When hexagonal calcium oxide (CaO) (P6₃/mmc) (+1.5% biaxial strain in the (0001) plane) is calculated with HSE06, the theoretical minimum direct band gap is 4.944 eV. When unstrained CaO (NaCl type, Fm-3m) is measured, the smallest direct gap is 6.88 eV (single crystal, 2 K, direct gap at X point). When TlPF6 (R-3m) is calculated with HSE06, the theoretical minimum direct band gap is 7.570 eV. When RbMgAgTe2 (I-4m2) is calculated with HSE06, the theoretical minimum direct band gap is 2.366 eV. We ran HSE06 on hexagonal Na₆AgAuO₂ (P6̄m2) and found that its theoretical minimum direct band gap is 1.514 eV. When cubic Sr₃PCl₃ (Pm3̄m) is calculated with PBEsol+D3(BJ)+SOC, the theoretical minimum direct band gap is 1.592 eV. We ran B3PW91 on rhombohedral MgCd₄Se₂Te₃ (R3m) (at 6 GPa) and found that its theoretical minimum direct band gap is 1.760 eV. We ran ωB97X on MgCu2SiS4 (I-42m) and found that its theoretical minimum direct band gap is 7.777 eV. As measured, MgCu2SiS4 (orthorhombic, Pmn21) has a band gap of 3.2 eV. We ran r2SCAN+D4 on Mg2In2Se5 (P-3m1) and found that its theoretical minimum direct band gap is 1.088 eV. When tetragonal Mg₃ZnO₄ (P4/nmm) is calculated with optB88-vdW, the theoretical minimum direct band gap is 3.678 eV. We ran DD-PBE0 on zinc silicate-III (Pnma) (+0.5% biaxial strain in the (010) plane) and found that its theoretical minimum direct band gap is 6.306 eV. When unstrained Zn2SiO4 (willemite, R-3) is measured, the band gap is 5.4 eV. When rhombohedral In₃AlP₄ (R3m) is calculated with HISS, the theoretical minimum direct band gap is 2.373 eV. As measured, In3AlP4 (alloy, P63mc) has a band gap of 2.05 eV (nanostructure, 300 K, cathodoluminescence). We ran HSE06 on monoclinic HfTi₄S₁₀ (C2/m) and found that its theoretical minimum direct band gap is 0.955 eV.